Simulation summary

Task: estimate the r2SCAN result for orthorhombic FePd2Pt (Fmmm) (FM state).
Answer: magnetization M 1.06 μ_B/atom

Q: What does PBE give for tetragonal GaNbO6Sr2 (P4/mmm) (shear strain of +3.6% between the [100] and [001] directions)?
A: The strain-induced change in total energy is 4.626 meV atom⁻¹ and the shear stress is 3.169 GPa.

Task: estimate the PET-OMAD-S (machine-learned potential) result for hexagonal Mn2Ti (P63/mmc) (uniaxially strained by +3% along [1-100]).
Answer: volume per atom 12.3 Å³ per atom
In the lab, unstrained Mn2Ti (P63/mmc) shows a volume of 13.38 Å³/atom (diffraction).

Task: estimate the PET-MAD-S 1.6+D3(BJ) (machine-learned potential) result for tetragonal Ba3S6Y2 (I4/mmm) (remark: without LO-TO splitting).
Answer: maximum zone-center phonon frequency (no LO-TO splitting) 379 cm⁻¹

Q: What does GFN1-xTB (tight binding) give for B4N3P (Amm2)?
A: The lowest Γ-point phonon frequency excluding acoustic modes (imaginary reported as negative) is -411.6 cm⁻¹.

Q: What does PBE give for tetragonal As2CoNa2Ni (P-4m2)?
A: The electronic density of states near the Fermi level (within about 0.2 eV) is 0.665 states/eV per atom, the spin polarization P close to the Fermi level is -1.03 % and the maximum local spin moment is 1.118 Bohr magnetons.

Task: estimate the PET-OMat-S (machine-learned potential) result for hexagonal ordered Sc0.5In0.5N (P-6m2) (uniaxially strained by +2.4% along [0001]) (remark: without LO-TO splitting).
Answer: maximum zone-center phonon frequency (no LO-TO splitting) 540 cm⁻¹

Task: estimate the SCAN result for orthorhombic FeHS2 (Cmcm) (remark: doubtful).
Answer: calculated Eg 0.00 eV

Q: What does PBEsol give for rhombohedral elemental silver (R-3m) (at 2 GPa)?
A: The electronic density of states near the Fermi level (within about 0.2 eV) is 0.273 states/eV per atom and the avg. Fermi velocity vF is 12.97 10⁵ m/s.

Task: estimate the r2SCAN+D3(BJ) result for cubic InNaO (F-43m) (remark: doubtful).
Answer: electronic density of states near the Fermi level (within about 0.2 eV) 0.078 states/eV per atom

Q: What does PBEsol give for rhombohedral BTO?
A: The a-axis lattice constant is 5.649 angstrom, the c is 6.945 angstrom, the crystallographic density Dx is 6.052 g/cm3, the mean nearest-neighbour distance is 2.058 angstrom, the shortest O–neighbor distance in the first coordination shell is 1.881 angstrom and the d_max from O to its first coordination shell is 1.881 angstrom.
Measurements on it find a = 5.654, c = 6.954 Å (diffraction). Measurements on BaTiO3 (tetragonal, P4mm) find a density of 6000 kg/m³.

Q: What does r2SCAN give for tetragonal AlGaMgSe4 (I-4) (at 4 GPa)?
A: The hole conductivity effective mass (directional harmonic mean) is 1.047 m_e.